Q: What does r2SCAN+D3(BJ) give for Zr2PtS6 (P-3m1)?
A: The softest optical mode frequency at q = 0 (negative if unstable) is 27.04 cm^-1.

Q: What does evGW0@r2SCAN give for SrZrSeO6 (P312)?
A: The calculated band-gap energy is 4.60 eV.

Q: What does PET-OMAD-S (machine-learned potential) give for Ta5NbC6 (P-62m) (remark: doubtful: the cell and its end members may not have kept one structure)?
A: The ΔH_mix relative to TaC (P-62m) and NbC (P-62m) is -10.77 meV atom⁻¹.

Q: What does GGA-PBEsol give for Ca3ZnAl3Ga2 (P-62m) (lattice fixed to that of Ca3ZnAl3Sn2)?
A: The phonon-limited in-plane resistivity ρ_ab at room temperature is 53.60 uOhm cm, the e-ph resistivity at room temperature (I ∥ c) is 30.70 uOhm cm, the e-ph coupling constant is 0.433 and the conduction-electron mean free path at room temperature is 5.084 nm.

Q: What does GGA-PBEsol give for BaAg2Br8 (I422) (+2% strain along [110], no Poisson relaxation)?
A: The strain-induced change in total energy is 1.163 meV atom⁻¹ and the uniaxial stress (tension positive) is 0.573 GPa.

Task: estimate the r²SCAN result for Au8SeF6 (R-3) (remark: doubtful: two programs disagree under PBEsol).
Answer: volumetric mass density 12.20 g/cm3, mean distance to the closest neighbouring atom 2.304 angstrom and lattice parameter c 12.94 angstrom

Task: estimate the PBEsol+D3 result for K2CdO2 (I4/mmm).
Answer: formation energy -1.32 eV/atom

Q: What does MACE-MPA-0 (machine-learned potential) give for Y2Hf2Ru3Ir (I4mm)?
A: The transverse wave speed c_T in a polycrystalline solid is 2.468 km/s and the Debye temperature Θ_D from the average sound velocity is 310.4 K.

Q: What does revPBE0 give for In4AlAs5 (Imm2)?
A: The calculated band-gap energy is 1.33 eV.

Task: estimate the LDA+U result for LuCuOTe (P4/nmm) (remark: doubtful).
Answer: directionally averaged hole effective mass (harmonic mean) 0.385 mₑ

Task: estimate the SCAN+rVV10 result for W2VS3Se3 (Cm) (remark: doubtful: it includes the strain energy of another functional's geometry).
Answer: formation energy -0.76 eV/atom

In experiments on unstrained Ba2LaRuO6 (P-1), the ordered moment is 1.96 μB (powder, for Ru, neutron diffraction).
Q: What does HSE06 give for Ba2LaRuO6 (R-3) (+2% uniaxial strain along [11-20], other dimensions held) (remark: not the ground state)?
A: The largest atomic spin magnetic moment is 1.894 μB, the strain-induced change in total energy is 3.708 meV atom⁻¹ and the uniaxial stress (tension positive) is 3.834 GPa.